Cs2Cr4O13 (P21/c): calculated and measured properties

### Volume
| source | value | notes |
|---|---|---|
| experiment | 18.00 Å³/atom | 293 K, diffraction |
| r²SCAN | 18.06 Å³/atom | calculated |